PbSi3C2Ge2 (space group Cmm2) by PET-MAD-S 1.6 (machine-learned potential) => atomic volume 17.0 Å^3/atom
Cl2La2P2Sr (space group Cc, #9) by GGA-PBE (remark: doubtful) => m_e* 1.70 m0
Hf3Si3N8 (space group C2) by r²SCAN => m_e* 0.69 m0
boron phosphate (space group I222, #23), -1.5% uniaxial strain along [100] by PBE+D3(BJ) (remark: doubtful) => m_h* (harmonic average over directions) 3.382 m0
AlN (space group Fm-3m) by HSE06+D3(BJ) => calculated E_g 6.00 eV; vs observed: AlN (hexagonal, P63mc): band gap = 6.28 eV (0 K)
potassium niobate (space group Pm-3m, #221), +2.4% uniaxial strain along [111], other dimensions held by DFT-LDA (remark: without LO-TO splitting) => highest Γ-point phonon frequency 521 cm⁻¹; vs observed: unstrained KNbO3 (cubic, Pm-3m): highest zone-centre phonon = 815 cm⁻¹ (1180 K, LO3 mode, IR reflectance)
GeSi4 (space group R3m, #160), +0.75% biaxial strain in the (0001) plane by GGA-PBE => m_e* 0.26 m0
InAlO3 (space group R3m), -3% biaxial strain in the (11-20) plane, other dimensions held by HSE06@PBE => calculated minimum direct band gap 4.623 eV
AlBN2 (space group Cm, #8), +1.6% biaxial strain in the (100) plane, other dimensions held by DFT-LDA => total energy per atom referenced to zero strain 10.37 meV/atom, average in-plane normal stress (+ tensile, − compressive) 11.40 GPa
lithium bismuthate (space group R-3, #148) by GGA-PBEsol => atomic volume 12.5 Å^3/atom
SnSi2O6 (space group C2), +2% uniaxial strain along [001] by GGA-PBEsol => atomic volume 14.3 Å^3/atom
C4GeSi5 (space group Cm, #8) by GGA-PBEsol => near-Fermi-level density of states (DOS, window half-width ≈ 0.2 eV) 0.118 states/eV per atom
CdHgTe3Zn (space group Imm2, #44), -3% biaxial strain in the (001) plane by GGA-PBEsol => atomic volume 31.2 Å^3/atom
rock-salt gallium arsenide (space group Fm-3m, #225) by GGA-PBE => atomic volume 19.6 Å^3/atom; vs observed: GaAs (F-43m): volume = 22.59 Å³/atom (diffraction)
BeZnTe2 (space group P3m1) by AM05 => calculated minimum direct band gap 1.839 eV
germanium monosulfide (space group R3m, #160), -1.5% biaxial strain in the (0001) plane by DFT-LDA => strain perpendicular to the (0001) plane 1.644 %
LuCo4B (space group P6/mmm) by GGA-PBE => net magnetic moment μ 0.64 Bohr magnetons per atom; vs observed: saturation moment per atom = 0.357 μB
VFeP2S6 (space group C2) by rVV10 (remark: doubtful) => m_e* 2.87 m0
CoO6WY (space group P-31c, #163) by PBE+U => atomic volume 12.1 Å^3/atom
O6SnSr2Ta (space group P4/mmm, #123) by GGA-PBE => ΔE_f -2.52 eV/atom
AuNi2 (space group Immm) by r2SCAN+rVV10 => near-Fermi-level density of states (DOS, window half-width ≈ 0.2 eV) 1.196 states/eV per atom, average Fermi velocity 2.830 10⁵ m/s, spin polarization around the Fermi energy -74.15 %, maximum spin magnetic moment on a single atom 0.671 μ_B
MoSeTe3W (space group P3m1, #156), -0.5% biaxial strain in the (0001) plane by rev-vdW-DF2 => strain perpendicular to the (0001) plane 0.235 %
I8SnTi (space group P2, #3) by HSE => calculated E_g 1.15 eV
indium oxide (space group R-3, #148), +5.4% shear strain between [0001] and [11-20] by GGA-PBEsol => total energy per atom referenced to zero strain 5.853 meV/atom, shearing stress 2.598 GPa
GeO8Si2Ti (space group P3m1, #156), at 20 GPa by DFT-LDA => calculated E_g 4.71 eV
Gd2Mn3Ru (space group Ama2, #40) by PBE+U => net magnetic moment μ 0.00 Bohr magnetons per atom
Li2TaVO6 (space group R-3) by PBE+U => calculated E_g 1.64 eV
ScGa3N4 (space group Pm-3m) by GFN1-xTB (tight binding) => lowest zone-centre optic mode frequency (negative when imaginary) 104.5 cm⁻¹
TaNbN2 (space group P-6m2) by PBEsol+SOC => near-Fermi-level density of states (DOS, window half-width ≈ 0.2 eV) 0.072 states/eV per atom
C2N3Nb3Zr2 (space group I4mm, #107) by PET-MAD-S 1.6 (machine-learned potential) => ΔE_f -1.22 eV/atom
rutile tantalum dioxide, at 6 GPa by GGA-PBEsol => lattice parameter a 4.923 angstrom, cell parameter along the c axis 2.832 angstrom, mass density 10.31 g/cm^3, average nearest-neighbor distance ⟨d_NN⟩ 1.992 angstrom, minimum first-shell coordination distance d_min of Ta 1.992 angstrom, longest center-to-vertex distance in the Ta coordination polyhedron 2.055 angstrom; vs observed: TaO2 (tetragonal, P42/mnm) at ambient pressure: a = 4.709, c = 3.065 Å, density = 10 g/cm³ (298 K)
scandium antimonide (space group Fm-3m, #225), on the lattice of ScBi by optB88-vdW => C44 25.09 GPa